Simulation summary

## trigonal Hf3TiS5Se3 in No. 156
optB88-vdW results
remark: doubtful: it includes the strain energy of another functional's geometry
E_form: -1.63 eV/atom

## orthorhombic NbSn2 in No. 70
PBEsol results
E_form: -0.22 eV/atom

## monoclinic Co3NiCu4 in No. 5, biaxially strained by +0.5% in the (100) plane
PBEsol results
calculated energy band gap: 0.00 eV

## monoclinic Hf2TaNi2Si3 in No. 8
PBEsol results
minimum distance from Ta to its nearest neighbors: 2.631 angstrom
maximum first-shell bond length around tantalum: 3.378 angstrom

## rhombohedral CdPtCl6 in No. 166
HSE06@PBE results
calculated min. direct gap: 3.178 eV

## rhombohedral Au5Ga in No. 155
PBE results
electronic DOS in a window of about ±0.2 eV centered on the Fermi energy: 0.326 states/eV per atom

## HgMnSSe in R3m
PBEsol results
net spin moment: 0.65 μB/atom

## Hf2ZrTiO8 in P-42m
MACE-MPA-0 (machine-learned potential) results
E_form: -3.51 eV/atom

## rock-salt vanadium carbide, biaxially strained by -0.8% in the (001) plane
GFN1-xTB (tight binding) results
strain energy: 1.272 meV/atom
average in-plane stress (tensile positive): -3.775 GPa

## La11MnNi3Ge6 in Cm
PBE results
net spin moment: 0.16 μB/atom

## WReSSe3, two-dimensional crystal, biaxial in-plane strain ε = -1.5%
WC results
remark: doubtful
vacuum work function: 4.32 eV

## orthorhombic Sn2GeSiO8 in No. 65, uniaxial strain ∥ [010]: +1.5%, transverse dimensions constant
LDA results
calculated energy band gap: 1.04 eV

## tetragonal InGa2As3 in No. 119
PBEsol results
lowest q = 0 optical phonon frequency ν_opt (minus sign if imaginary): 54.14 cm^-1

## CsCuCl3 in C2221
PBEsol results
atomic volume: 25.7 Å³ per atom
experimental value: CsCuCl3 (P6122): volume 26.94 Å³/atom (diffraction)

## trigonal Mo2Re2S7Se in No. 156
LDA results
remark: doubtful: it includes the strain energy of another functional's geometry
E_form: -0.88 eV/atom

## cubic TlPbBr3 in No. 221
r2SCAN results
elastic tensor component C44: 2.65 GPa
Poisson's ratio (Voigt–Reuss–Hill average): 0.349

## orthorhombic HfTi2MoO8 in No. 44
MACE-MPA-0 (machine-learned potential) results
atomic volume: 11.6 Å³ per atom

## rhombohedral PdZnPb2O6 in No. 146
PW91 results
electron effective mass m*: 1.50 m_0

## monoclinic MoSeTe in No. 12
rev-vdW-DF2 results
a-axis lattice constant: 27.87 angstrom
lattice parameter b: 3.420 angstrom
lattice parameter c: 5.907 angstrom
density ρ: 7.267 g/cc
avg. NN distance rNN: 2.602 angstrom
∠(a, c) of the conventional cell: 100.9 deg

## monoclinic C2SiN4 in No. 9, under +0.75% shear between [010] and [001]
HSE06@PBE results
calculated min. direct gap: 3.140 eV

## rhombohedral ordered Al1.5Ga0.5O3 in No. 148
PBEsol results
atomic volume: 8.9 Å³ per atom

## monoclinic Ba4Cr3SnO12 in No. 12
PBE+U results
E_form: -2.54 eV/atom

## AlSb in Cmcm, +3% uniaxial strain along [010], other dimensions held
PBEsol results
avg. NN distance rNN: 2.809 angstrom
minimum distance from Sb to its nearest neighbors: 2.809 angstrom
maximum first-shell bond length around antimony: 2.851 angstrom

## In3P2As in I-4m2, -1.6% biaxial strain in the (100) plane
PET-OMat-S (machine-learned potential) results
strain energy: 4.874 meV/atom
average in-plane stress (tensile positive): -1.802 GPa

## GaTa in Cmmm, +1.5% uniaxial strain along [010]
MACE-MPA-0 (machine-learned potential) results
strain energy: 0.576 meV/atom
uniaxial tensile stress (negative in compression): 0.800 GPa

## orthorhombic Pb2ZrHfO6 in No. 25, biaxially strained by -1% in the (001) plane
PBEsol results
electron effective mass m*: 0.32 m_0

## tetragonal LaB12Pb in No. 123
PBEsol results
E_form: -0.20 eV/atom

## tetragonal ordered Sn0.75Ge0.25O2 in No. 121
rigid-ion Morse (force field) results
atomic volume: 11.2 Å³ per atom

## tetragonal VWO5 in No. 107
PBE results
atomic volume: 16.7 Å³ per atom

## monoclinic HfSi3C4 in No. 6, P = 3 GPa
PBEsol results
calculated energy band gap: 0.00 eV

## monoclinic Ga3PAs2 in No. 8, -1.2% uniaxial deformation along [001]
GLLB-SC results
calculated min. direct gap: 1.257 eV

## orthorhombic Ta3Al5 in No. 47, biaxially strained by -2% in the (001) plane
PET-OMat-S (machine-learned potential) results
strain energy: 8.861 meV/atom
average in-plane stress (tensile positive): -4.579 GPa